We ran r²SCAN+rVV10 on UPb3Na2Se6 (No. 12) and found that its E_form is -1.1 eV atom⁻¹.

When PdIrSb (No. 129) is calculated with r2SCAN, the E_form is -0.2 eV atom⁻¹.

We ran r²SCAN+rVV10 on Ba3As4O (P21/c) and found that its E_form is -1.5 eV atom⁻¹.

We ran r2SCAN on ordered Zr0.25Ti0.75V2 (No. 8) and found that its E_form is 0.1 eV atom⁻¹.

When SrBa2Si2 (No. 127) is calculated with r2SCAN, the E_form is -0.4 eV atom⁻¹.

We ran r2SCAN on Ga3AgTi2 (No. 44) and found that its E_form is -0.3 eV atom⁻¹.

When GaRh3Sc2 (No. 164) is calculated with r2SCAN, the E_form is -1.0 eV atom⁻¹.

When Ba2NdInS5 (Cmc21) is calculated with r²SCAN+rVV10, the E_form is -2.0 eV atom⁻¹.

As measured, Mg2Si (Fm-3m) has a formation enthalpy of -67 kJ/mol. We ran r2SCAN on Mg2Si (No. 129) and found that its E_form is -0.1 eV atom⁻¹.

When PdTi3N (No. 221) is calculated with r2SCAN, the E_form is -1.1 eV atom⁻¹.

When Sr3WN3 (P63/m) is calculated with r2SCAN, the E_form is -1.0 eV atom⁻¹.

When NbLiCs2Te4 (No. 70) is calculated with r²SCAN+rVV10, the E_form is -1.0 eV atom⁻¹.

We ran r2SCAN on SnInPtCa (No. 38) and found that its E_form is -0.8 eV atom⁻¹.

When FeNi3 (Pnma) is calculated with r2SCAN, the E_form is 0.0 eV atom⁻¹.

When ordered ScGa0.25Al0.75 (No. 166) is calculated with r2SCAN, the E_form is -0.5 eV atom⁻¹.

We ran r²SCAN+rVV10 on TlSmP2Se6 (P21) and found that its E_form is -0.8 eV atom⁻¹.